[r2SCAN] B4Co4Gd [P4_2/n]: average volume per atom = 10.1 Å^3/atom
[r2SCAN] V3CAs [Cmcm]: average volume per atom = 12.0 Å^3/atom [measured: volume = 12.21 Å³/atom (diffraction)]